DFT results

Task: estimate the MACE-MPA-0 (machine-learned potential) result for In2GeSiO7 (space group Cm) (-1.5% biaxial strain in the (100) plane).
Answer: strain energy E_s 3.528 meV atom⁻¹ and average in-plane normal stress (+ tensile, − compressive) -2.928 GPa

Q: What does PET-OMat-S (machine-learned potential) give for FePt2Ni (space group P4/mmm)?
A: The V/N is 13.2 Å^3/atom.

Task: estimate the PET-OMat-S (machine-learned potential) result for V₂Ni (space group #225) (at a pressure of 6 GPa).
Answer: V/N 14.0 Å^3/atom

Task: estimate the MACE-MPA-0 (machine-learned potential) result for CaCdHg6S8 (space group P-42m).
Answer: Hill shear modulus 12.44 GPa, E_VRH 34.26 GPa, C11 55.34 GPa, C12 42.03 GPa, C13 41.85 GPa and C33 56.23 GPa

Q: What does HSE06@PBE give for a two-dimensional crystal of ordered Hf₀.₄Zr₀.₆S₂ (biaxially strained in plane by -1.2%)?
A: The theoretical smallest direct gap is 2.094 eV.

Q: What does GGA-PBEsol give for ordered In₀.₇₅Ga₀.₂₅N (space group #6) (+1.6% uniaxial strain parallel to [010])?
A: The first-shell In bond distance (max.) is 2.200 Å and the average strain perpendicular to the loading direction is -0.480 %.

Q: What does r2SCAN+rVV10 give for ScTaMn4 (space group P-6m2) (+2.4% biaxial strain in the (0001) plane)?
A: The theoretical bandgap energy is 0.00 eV.

Task: estimate the GGA-PBE result for H-LaBO₃ (space group #11) (remark: without LO-TO splitting).
Answer: highest optical phonon frequency at Γ 1233 cm-1

Task: estimate the GGA-PBE result for Ti₄AgCu₃ (space group #38) (-1% biaxial strain parallel to (001)).
Answer: density of states N(E) averaged over approximately E_F ± 0.2 eV 0.628 states/eV per atom, strain energy E_s 1.249 meV atom⁻¹ and average in-plane normal stress (+ tensile, − compressive) -1.339 GPa

Task: estimate the DFT-LDA result for Ti3NbIrCu5 (space group Amm2) (at 8 GPa).
Answer: density of states N(E) averaged over approximately E_F ± 0.2 eV 0.570 states/eV per atom

Q: What does PBE+D3 give for ordered Cd₀.₅Hg₀.₅Te (space group #115)?
A: The V/N is 34.7 Å^3/atom.

Task: estimate the r2SCAN meta-GGA result for WS₂ (space group #194) (-0.5% biaxial strain parallel to (0001)).
Answer: theoretical bandgap energy 0.99 eV
Experiment gives unstrained WS2 (2H, P63/mmc) a band gap of 1.35 eV (single crystal, 300 K, indirect, optical absorption).

Task: estimate the r2SCAN meta-GGA result for HgZn₂S₃ (space group #156) (+1% biaxial strain parallel to (0001)).
Answer: lattice strain Δd/d_0 of the (0001) planes -0.668 %

Q: What does GGA-PBEsol give for Y₂CuO₄ (space group #139) (at a pressure of 6 GPa)?
A: The unit cell dimension a is 3.791 Å, the lattice parameter c is 11.36 Å, the ρ is 6.212 g cm⁻³, the mean distance to the closest neighbouring atom is 2.073 Å, the smallest first-neighbour distance of copper is 1.895 Å and the first-shell Cu bond distance (max.) is 1.895 Å.
In experiments on Y2CuO4 (I4/mmm) at ambient pressure, a = 3.86, c = 11.72 Å (powder, X-ray diffraction).

Q: What does DFT-LDA give for Ti₂CoCu (space group #11)?
A: The unit cell dimension a is 6.106 Å, the b-axis lattice constant is 3.012 Å, the lattice parameter c is 6.416 Å, the ρ is 6.975 g cm⁻³, the mean distance to the closest neighbouring atom is 2.396 Å and the conventional unit-cell parameter β is 118.3 °.

Task: estimate the GGA-PBE result for half-Heusler ZrCoBi.
Answer: frequency of the lowest Γ-point optical mode (negative values denote imaginary frequencies) 171.1 cm-1